Calculated properties

cubic Ti3CrN4 (Pm-3m), molybdenum replacing chromium, sublattice concentration 1/4; DFT-PBEsol; cell parameter a 4.190 Å; average distance from the dopant site to its 6 nearest neighbors 2.160 Å; per-atom volume change ΔV/V0 1.034 %
spinel ferrous chromite; DFT-PBEsol; cell parameter a 8.270 Å; vs experiment: a = 8.37 Å (H1_1 (spinel type), diffraction)
cubic strontium titanium trioxide (Pm-3m); DFT (r2SCAN); cell parameter a 3.907 Å; vs experiment: a = 3.9 Å (cubic perovskite, ceramic, 298 K, powder XRD)
monoclinic AgSbBr4 (P2/m); PBE+D3(BJ); cell parameter a 6.242 Å; lattice parameter b 4.060 Å; lattice parameter c 7.128 Å; crystal density 5.053 g/cm^3; mean nearest-neighbor separation 2.825 Å; β (conventional cell) 91.94 deg
moissanite-6H (carborundum); DFT-PBEsol; cell parameter a 3.080 Å; lattice parameter c 15.12 Å; vs experiment: a = 3.073, c = 15.07 Å (α, hexagonal)
InGa3Se3S (P3m1); PBE+D3(BJ); cell parameter a 3.790 Å; lattice parameter c 16.05 Å
scheelite-type RbTcO4 (I41/a); DFT-PBEsol; cell parameter a 5.821 Å; lattice parameter c 13.10 Å; crystal density 3.703 g/cm^3; mean nearest-neighbor separation 1.912 Å; min. internuclear distance 1.712 Å; vs experiment: a = 5.758, c = 13.54 Å (diffraction)
tetragonal dicopper sulfide; DFT (r2SCAN); cell parameter a 4.060 Å; lattice parameter c 10.60 Å; vs experiment: a = 3.996, c = 11.287 Å (diffraction)
orthorhombic NbV2Si6 (C222); DFT-PBEsol; cell parameter a 4.640 Å; lattice parameter b 7.968 Å; lattice parameter c 6.398 Å; crystal density 5.100 g/cm^3; mean nearest-neighbor separation 2.486 Å; min. internuclear distance 2.450 Å
hexagonal Ti2Ga (P63/mmc), zinc replacing gallium, sublattice concentration 1/12; DFT-PBE; cell parameter a 4.526 Å; lattice parameter c 5.469 Å; average distance from the dopant site to its 11 nearest neighbors 2.822 Å; per-atom volume change ΔV/V0 -0.004 %
WMoGe2, (10-10)-cut slab, approximately 8 Å thick; DFT-PBEsol; cell parameter a 3.143 Å; lattice parameter b 7.265 Å; mean nearest-neighbor separation 2.500 Å; distance between the outermost atomic planes 7.223 Å
magnesium monoxide, bismuth replacing magnesium, sublattice concentration 1/16; DFT-PBEsol; cell parameter a 4.320 Å; average distance from the dopant site to its 6 nearest neighbors 2.340 Å; per-atom volume change ΔV/V0 8.092 %
trigonal Cd3Zn3S5Te (P3m1), gallium replacing zinc (site 1 of 3), sublattice concentration 1/9; DFT-PBEsol; cell parameter a 4.031 Å; lattice parameter c 20.00 Å; average distance from the dopant site to its 4 nearest neighbors 2.431 Å; per-atom volume change ΔV/V0 1.384 %
monoclinic GeSi5 (P2/m), aluminum replacing silicon (site 3 of 5), sublattice concentration 1/20; DFT-PBE; cell parameter a 6.760 Å; lattice parameter b 3.905 Å; lattice parameter c 9.613 Å; average distance from the dopant site to its 4 nearest neighbors 2.444 Å; per-atom volume change ΔV/V0 1.175 %
MnP-type nickel monogermanide, arsenic replacing germanium, sublattice concentration 1/16; DFT-PBE; cell parameter a 5.360 Å; lattice parameter b 3.523 Å; lattice parameter c 5.828 Å; average distance from the dopant site to its 6 nearest neighbors 2.425 Å; per-atom volume change ΔV/V0 0.197 %
rhombohedral In5PAs4 (R3m); DFT-PBE; cell parameter a 4.345 Å; lattice parameter c 53.19 Å; crystal density 5.184 g/cm^3; mean nearest-neighbor separation 2.648 Å; min. internuclear distance 2.588 Å
cubic Sc3LaN (Pm-3m), oxygen replacing nitrogen, 25% O doping; DFT (LDA); cell parameter a 4.537 Å; average distance from the dopant site to its 6 nearest neighbors 2.288 Å; per-atom volume change ΔV/V0 -0.115 %
rhombohedral K4SeTe (R-3m); DFT-PBEsol; cell parameter a 5.539 Å; lattice parameter c 27.12 Å; crystal density 2.510 g/cm^3; mean nearest-neighbor separation 3.327 Å; min. internuclear distance 3.272 Å
hexagonal HfMoN2 (P-6m2); DFT-PBEsol; cell parameter a 2.975 Å; lattice parameter c 5.503 Å
cubic germanium (Ia-3), substitutional boron dopant, sublattice concentration 1/32; DFT-PBE; cell parameter a 6.979 Å; average distance from the dopant site to its 4 nearest neighbors 2.149 Å; per-atom volume change ΔV/V0 -3.499 %
Ti3C2Si MAX phase; DFT-PBE; cell parameter a 3.074 Å; lattice parameter c 17.74 Å; vs experiment: a = 3.067, c = 17.672 Å (312 MAX phase, hexagonal, 300 K, powder XRD)
spinel cadmium aluminum oxide (Fd-3m); DFT-PBE; cell parameter a 8.475 Å
trigonal molybdenum mononitride (P31c), carbon replacing nitrogen (site 2 of 2), sublattice concentration 1/16; DFT (LDA); cell parameter a 5.656 Å; lattice parameter c 5.591 Å; average distance from the dopant site to its 6 nearest neighbors 2.137 Å; per-atom volume change ΔV/V0 0.181 %
demicheleite-(I) (bismuth thioiodide), selenium replacing sulfur, sublattice concentration 1/8; PBE+D3(BJ); cell parameter a 8.481 Å; lattice parameter b 4.165 Å; lattice parameter c 10.22 Å; average distance from the dopant site to its 3 nearest neighbors 2.814 Å; per-atom volume change ΔV/V0 0.963 %
rhombohedral Ga3AlO6 (R3), germanium replacing gallium (site 2 of 3), 16.7% Ge doping; DFT (r2SCAN); cell parameter a 4.961 Å; lattice parameter c 13.50 Å; average distance from the dopant site to its 6 nearest neighbors 2.103 Å; per-atom volume change ΔV/V0 2.615 %
tetragonal CuMnSb (I-4m2); DFT-PBEsol; cell parameter a 4.240 Å; lattice parameter c 5.934 Å
orthorhombic ScPb2TaO6 (Amm2), indium replacing lead, sublattice concentration 1/8; DFT-PBEsol; cell parameter a 8.073 Å; lattice parameter b 5.759 Å; lattice parameter c 5.845 Å; average distance from the dopant site to its 3 nearest neighbors 2.248 Å; per-atom volume change ΔV/V0 -0.092 %
monoclinic CuAlSSe (Cm), antimony replacing selenium, biaxially strained by -2.25% in the ordered crystal's own (11-20) plane, 1 out of 9; DFT-PBE; cell parameter a 6.573 Å; lattice parameter b 3.958 Å; lattice parameter c 6.650 Å; average distance from the dopant site to its 4 nearest neighbors 2.581 Å; per-atom volume change ΔV/V0 0.567 %
tetragonal Al2CoCu (P4/mmm); DFT-PBEsol; cell parameter a 2.835 Å; lattice parameter c 5.977 Å
alpha-NaFeO2-type SrHfN2; DFT-PBEsol; cell parameter a 3.317 Å; lattice parameter c 17.59 Å; vs experiment: a = 3.345, c = 17.678 Å (powder X-ray diffraction)
GaP (I-4m2), under +2.4% of biaxial strain in the (001) plane; DFT-PBE; cell parameter a 3.985 Å; lattice parameter c 5.392 Å
rhombohedral cadmium dichloride (R-3m); PBE+D3(BJ); cell parameter a 3.858 Å; lattice parameter c 17.46 Å; crystal density 4.057 g/cm^3; mean nearest-neighbor separation 2.655 Å; mean layer spacing 5.822 Å; vs experiment: a = 3.854 Å (CdCl2 type), density = 4.047 g/cm³ (298 K, specific gravity)